Tm(OH)2Cl (Pnma): calculated and measured properties

### Volume
| source | value | notes |
|---|---|---|
| lab | 11.57 Å³/atom | 140 K, diffraction |
| r²SCAN+rVV10 | 11.21 Å³/atom | calculated |
| r²SCAN+D4 | 11.3 Å³/atom | calculated |